DFT results

Within rVV10, hexagonal GeSb4Te7 (space group P-3m1) (remark: doubtful: the gap is so narrow that the bands may be crossed or inverted) is found to have a theoretical smallest valence-to-conduction band gap at the same k-point of 0.140 eV.
Within SevenNet-l3i5 (machine-learned potential), ordered Mg0.4Hg0.6Se (space group Imm2) (remark: without LO-TO splitting) is found to have a highest Γ-point phonon frequency of 262 cm^-1.
Ag2PdSn (space group Pm) was studied in PBE, where its density of states N(E) averaged over approximately E_F ± 0.2 eV equals 0.356 states/eV per atom.
rock-salt aluminium nitride (at 1.5 GPa) was studied in SevenNet-l3i5 (machine-learned potential), where its atomic volume equals 8.3 Å^3/atom. Experimentally, AlN (P63mc) at ambient pressure has a volume of 10.43 Å³/atom (diffraction).
TiSi2O6 (space group C2) (-1% biaxial strain in the (100) plane) was studied in PBEsol, where its largest O–ligand distance in the first coordination shell equals 1.807 Å.
Within PBEsol, NbV3O8 (space group C222) is found to have a formation energy from the elements of -2.50 eV/atom.
Within PBEsol, Y3Ni6Si2 (space group Im-3m) (+1.2% uniaxial strain along [111]) (remark: doubtful: the average over energy may be far from the value at the Fermi level itself, and can even change the other way) is found to have a density of states N(E) averaged over approximately E_F ± 0.4 eV of 0.783 states/eV per atom.
Within GW (G0W0 from PBE), HfSSe (space group C2/m) is found to have a theoretical smallest valence-to-conduction band gap at the same k-point of 1.140 eV.
Within PET-OMat-S (machine-learned potential), AlSb (space group F-43m) is found to have a bulk modulus K of 49 GPa. Experiment gives AlSb (F-43m) a bulk modulus of 56 GPa.
Na3Cl2Br (space group I4/mmm) was studied in PBEsol, where its atomic volume equals 23.3 Å^3/atom.
Within PBE, antiperovskite Fe3GaC is found to have a formation energy from the elements of -0.09 eV/atom.
Within PBE, SiZrO4 (space group I-4m2) is found to have a lowest zone-center optical phonon frequency (negative if imaginary) of 103.7 cm^-1.
ordered Ta0.5Nb0.5P (space group P1) was studied in PBE, where its atomic volume equals 16.0 Å^3/atom.
Within r2SCAN, an atomically thin sheet of TiSSe (on the lattice of MoSSe) is found to have a theoretical E_gap of 0.20 eV.
Within PBEsol, CaAl2 (space group I4/mmm) is found to have an elastic stiffness c33 of 72.74 GPa and an elastic stiffness c44 of 38.17 GPa.
ordered Si0.25Ge0.75 (space group P3m1) (+1.5% biaxial strain in the (0001) plane, other dimensions held) was studied in LDA, where its average nearest-neighbor distance equals 2.417 Å, its shortest center-to-vertex distance in the Ge coordination polyhedron equals 2.383 Å and its largest Ge–ligand distance in the first coordination shell equals 2.457 Å.
BiSbS3 (space group R3m) was studied in PBE+D3(BJ) (remark: without LO-TO splitting), where its highest Γ-point phonon frequency equals 274 cm^-1.
Within r2SCAN, SnSiO4 (space group Cmmm) is found to have an atomic volume of 9.9 Å^3/atom.
Ba2SrIrO6 (space group Fm-3m) was studied in LDA (remark: not the ground state; doubtful), where its atomic volume equals 14.9 Å^3/atom. In experiments on Ba2SrIrO6 (R-3m), the volume is 15.63 Å³/atom (298 K, diffraction).
Within PBEsol, LuNi4P2 (space group P4_2/mnm) (+0.75% biaxial strain in the (100) plane) is found to have a density of states N(E) averaged over approximately E_F ± 0.4 eV of 0.679 states/eV per atom, an energy relative to the unstrained structure of 1.203 meV/atom and a mean in-plane stress σ_∥ (positive = tensile) of 2.138 GPa.
Within MACE-MPA-0 (machine-learned potential), CoCu3 (space group P-6m2) (remark: without LO-TO splitting) is found to have a highest Γ-point phonon frequency of 238 cm^-1.
Mo3ReS8 (space group Pmm2) (+1.6% biaxial strain in the (010) plane) was studied in rev-vdW-DF2, where its density of states N(E) averaged over approximately E_F ± 0.4 eV equals 0.310 states/eV per atom, its energy relative to the unstrained structure equals 5.753 meV/atom and its mean in-plane stress σ_∥ (positive = tensile) equals 3.217 GPa.
dysprosium orthoaluminate (DyAlO3) (space group R-3c) was studied in PET-OMat-S (machine-learned potential), where its atomic volume equals 10.3 Å^3/atom.
AlBN2 (space group R3m) was studied in LDA, where its atomic volume equals 8.0 Å^3/atom.